Within DFT-PBE, ordered Sc₀.₇₅Ga₀.₂₅N(100) surface (I4/mmm) (9.0 Å thick film) is found to have a VBM depth below vacuum of 3.84 eV.
Within DFT-PBE, 3C-GaP(110) surface (11.7 Å thick film) is found to have a VBM depth below vacuum of 5.33 eV. Experiment gives it an ionisation energy of 6.01 eV ((110) face).
Within rev-vdW-DF2, an atomically thin sheet of α-SnSe (Pnma) (N = 2 layers) is found to have a VBM depth below vacuum of 4.53 eV. Experimentally, SnSe (orthorhombic (GeS-type, Pnma)) has an ionisation energy of 4.92 eV ((100) face, XPS secondary cut-off).
An atomically thin sheet of BiSb₃Te₆ (Pm) (1-layer-thick film) was studied in r2SCAN+D4, where its VBM depth below vacuum equals 5.15 eV.